Computed values

Task: estimate the SevenNet-0 (machine-learned potential) result for Ag1 Cu1 Ge1 Te4 Zn1 (No. 82).
Answer: bulk modulus 45 GPa

Task: estimate the EAM (force field) result for Ni5 Pd1 (No. 12).
Answer: bulk modulus 166 GPa

Task: estimate the PET-MAD-S 1.6 (machine-learned potential) result for Na2AlF5 (Immm).
Answer: bulk modulus 57 GPa

Q: What does SevenNet-0 (machine-learned potential) give for Cd1 Se1 Sn1 (No. 160) (remark: doubtful: it relaxed to a cell whose proportions differ from the given one's by over 8%)?
A: The bulk modulus is 24 GPa.

Task: estimate the DFT (r2SCAN) result for As1 Au5 Ni1 (No. 123).
Answer: bulk modulus 127 GPa

Q: What does MACE-MPA-0 (machine-learned potential) give for ordered Sr0.8Ba0.2O (No. 87)?
A: The bulk modulus is 81 GPa.

Q: What does PET-MAD-S 1.6 (machine-learned potential) give for S4 Sn1 Zn3 (No. 221)?
A: The bulk modulus is 81 GPa.

Q: What does DFT-LDA give for NiBr2 (nickel bromide) (No. 205) (remark: not the ground state; doubtful)?
A: The bulk modulus is 96 GPa.
In the lab, NiBr2 (R-3m) shows a bulk modulus of 26.8 GPa.

Task: estimate the PET-OMat-S (machine-learned potential) result for Ag7 Ni2 (No. 139).
Answer: bulk modulus 103 GPa

Task: estimate the MACE-MPA-0 (machine-learned potential) result for Cd2 Ni3 Pt3 (No. 47).
Answer: bulk modulus 150 GPa

Task: estimate the MACE-MPA-0 (machine-learned potential) result for Bi1 Sb2 Sc3 (No. 194).
Answer: bulk modulus 64 GPa

Q: What does PET-OMat-S (machine-learned potential) give for Al4 Co5 Cu1 (No. 123)?
A: The bulk modulus is 174 GPa.

Q: What does DFT (r2SCAN) give for Mg2NiCd (Fm-3m)?
A: The bulk modulus is 72 GPa.

Task: estimate the DFT (PBEsol) result for Ni2 Ru1 Sc4 Zn1 (No. 166).
Answer: bulk modulus 115 GPa

Q: What does DFT (r2SCAN) give for Cd1 Ga1 Mg1 Ti1 (No. 47)?
A: The bulk modulus is 87 GPa.

Task: estimate the DFT (PBEsol) result for Al1 Co1 In1 Rh1 (No. 216).
Answer: bulk modulus 181 GPa

Task: estimate the DFT (PBEsol) result for RuB (ruthenium monoboride) (No. 71).
Answer: bulk modulus 312 GPa
In the lab, RuB (P-6m2) shows a bulk modulus of 261 GPa (powder).

Task: estimate the SevenNet-l3i5 (machine-learned potential) result for FePt2Ni (P2/m).
Answer: bulk modulus 240 GPa

Task: estimate the EAM (force field) result for Al5 Au1 Ni2 (No. 3).
Answer: bulk modulus 101 GPa

Q: What does DFT (PBEsol) give for Ag1 Ga2 Pt3 (No. 123)?
A: The bulk modulus is 191 GPa.

Task: estimate the DFT (PBEsol) result for cubic magnesium stannide.
Answer: bulk modulus 44 GPa
When it is measured, the bulk modulus is 41.3 GPa (single crystal, from measured single-crystal elastic constants).

Task: estimate the MACE-MPA-0 (machine-learned potential) result for V2N (divanadium nitride) (No. 141).
Answer: bulk modulus 195 GPa

Task: estimate the DFT (PBEsol) result for CsKNaSb (P-3m1).
Answer: bulk modulus 13 GPa

Q: What does MEAM (force field) give for Mn4 Ni5 (No. 139) (remark: not the ground state)?
A: The bulk modulus is 163 GPa.

Q: What does PET-OMat-S (machine-learned potential) give for Ag1 Pd15 Sn4 (No. 123)?
A: The bulk modulus is 143 GPa.

Q: What does DFT (r2SCAN) give for Fe5 Sn1 (No. 123)?
A: The bulk modulus is 128 GPa.

Task: estimate the PET-OMat-S (machine-learned potential) result for Ca2 Rh1 (No. 62).
Answer: bulk modulus 42 GPa

Q: What does PET-OMat-S (machine-learned potential) give for Ag1 Hg1 Ni2 Sc4 (No. 166)?
A: The bulk modulus is 90 GPa.

Task: estimate the PET-OMat-S (machine-learned potential) result for Ni4BSi (P4/mmm).
Answer: bulk modulus 194 GPa

Q: What does MACE-MPA-0 (machine-learned potential) give for Al1 Ga1 In2 Sb4 (No. 38)?
A: The bulk modulus is 46 GPa.

Q: What does N12 give for Cs2MnF4 (cesium tetrafluoromanganate(II)) (No. 139)?
A: The bulk modulus is 33 GPa.

Q: What does CHGNet 0.3.0 (machine-learned potential) give for As1 In2 O8 V1 (No. 82)?
A: The bulk modulus is 123 GPa.